rhombohedral HoOF / DFT-PBEsol / net magnetic moment μ 1.33 μ_B/atom
PbO₂ [Pnma], under biaxial strain of -1.5% in the (010) plane / DFT-r2SCAN / volume per atom 13.2 Å^3/atom; vs observed: unstrained PbO2 (P42/mnm): volume 13.88 Å³/atom (diffraction)